Calculated properties

AlB2-type ThAl2(11-22) slab / r2SCAN meta-GGA / work function φ 3.83 eV
AlSi2B4O5N4(OH) (P-1) / HSEsol / atomic volume 10.4 A^3/atom
Be10AlCl3F20 (C2), (10-1) surface / r2SCAN meta-GGA / surface formation energy 0.26 J m-2
Tb4Zr2N5 (P-3m1, no. 164), O at infinite dilution / r2SCAN meta-GGA / N-site substitutional solution enthalpy of O -6.77 eV / solution energy of O on the N site at saturation 0.15 eV / change in supercell volume on replacing one nitrogen atom with oxygen -1.1 Å³
Zr12Ge5C8 (P-62m) / r2SCAN meta-GGA / net magnetic moment μ 0.00 μ_B/atom
MgTiRuPt (F-43m, no. 216) / r2SCAN meta-GGA / formation energy from the elements -0.77 eV atom⁻¹
Zr14N19 (C2/m) / r2SCAN meta-GGA / atomic volume 13.7 A^3/atom
RaAcS2 (Fd-3m, no. 227) / r2SCAN meta-GGA / net magnetic moment μ 0.00 μ_B/atom
VS (vanadium monosulfide) (P2/c, no. 13) / r2SCAN+rVV10 / atomic volume 15.6 A^3/atom; vs observed: VS (P63/mmc): volume = 14.21 Å³/atom (diffraction)
VGeSi (P3_212, no. 153) / r2SCAN meta-GGA / formation energy from the elements -0.26 eV atom⁻¹
Rb3Au (Cmcm, no. 63) / r2SCAN+rVV10 / crystallographic density Dx 3.51 g/cm³ / signed distance to the hull of all other phases (positive above) 27 meV atom⁻¹ / cohesive energy per atom 1.69 eV atom⁻¹ / D(EF) 0.44 per eV per atom
ZrSe (I41md) / r2SCAN+rVV10 / atomic volume 20.0 A^3/atom
SrTm2Se4 (Pnma) / HSE06 hybrid DFT (remark: 4f levels left out) / computed direct band gap 2.18 eV / computed band gap including spin-orbit coupling 2.09 eV
ZnMo2O7 (P2_1, no. 4) / r2SCAN meta-GGA / K0 15 GPa
CaCdFeAlO5 (P2_12_12_1, no. 19) / r2SCAN meta-GGA / O₂ evolution overvoltage 0.48 V / reaction Gibbs energy ΔG of the OH-to-O step 1.71 eV / Gibbs free energy of OH adsorption 0.09 eV / absolute deviation of the OH* → O* reaction free energy from 1.6 eV 0.11 eV
Ra4Nb6O13 (I4/mmm) / DFT (PBEsol) / crystallographic density Dx 8.36 g/cm³ / signed distance to the hull of all other phases (positive above) 26 meV atom⁻¹ / D(EF) 0.18 per eV per atom
Pb10Ir6O27(10-11) slab (R3m, no. 160) / r2SCAN meta-GGA / surface formation energy 0.94 J m-2
Hf2SiN4 (Fd-3m) / r2SCAN meta-GGA / shear modulus 158 GPa / elastic modulus 392 GPa
HfOSe (P2_13, no. 198) / HSE06 hybrid DFT / computed direct band gap 4.14 eV / computed band gap including spin-orbit coupling 3.17 eV
RuSi (ruthenium monosilicide) (Cmcm, no. 63) / r2SCAN meta-GGA / net magnetic moment μ 0.00 μ_B/atom
Zn3BeSe4 (P-43m) / DD-RSH-CAM with spin-orbit coupling / offset of the lowest direct gap above the band gap calculated with DD-RSH-CAM 0.00 eV
ScGaO3 (Pna2_1, no. 33) / r2SCAN meta-GGA / formation energy from the elements -2.95 eV atom⁻¹
Ba3TeS2 (P-3m1), (01-12) surface / r2SCAN+rVV10 / semilocal ionization energy 4.18 eV / χ (semilocal DFT) 2.37 eV
YSiTe3 (P-31m, no. 162) / DD-r2SCANH with spin-orbit coupling / Eg^dir − Eg (DD-r2SCANH) 0.46 eV
eta-Mn3N2 (I4/mmm) / r2SCAN meta-GGA / net magnetic moment μ 0.00 μ_B/atom
In3Al5O12 (Ia-3d, no. 230) / r2SCAN meta-GGA / net magnetic moment μ 0.00 μ_B/atom
Li3Mg2NbO6 (Fddd, no. 70), neutral vacancy on the O sublattice (VO) / HSE06 hybrid DFT / total magnetic moment change ΔM upon vacancy formation 0.00 μ_B
Ti3N4 (titanium(IV) nitride) (Cmmm, no. 65), (201)-oriented surface / r2SCAN meta-GGA / surface formation energy 0.95 J m-2
TaW4Sn (I4/mmm, no. 139) / r2SCAN meta-GGA / crystallographic density Dx 16.13 g/cm³ / cohesive energy per atom 7.16 eV atom⁻¹ / D(EF) 0.373 per eV per atom
Li13W15N28 (R3) / r2SCAN meta-GGA / shear modulus 107 GPa / elastic modulus 273 GPa
CuSbTe (I4_1md, no. 109) / r2SCAN meta-GGA / signed distance to the hull of all other phases (positive above) 103 meV atom⁻¹ / D(EF) 0.25 per eV per atom
Mg11Zn4ScS16(103) slab (I4/mmm, no. 139) / r2SCAN meta-GGA / surface formation energy 0.65 J m-2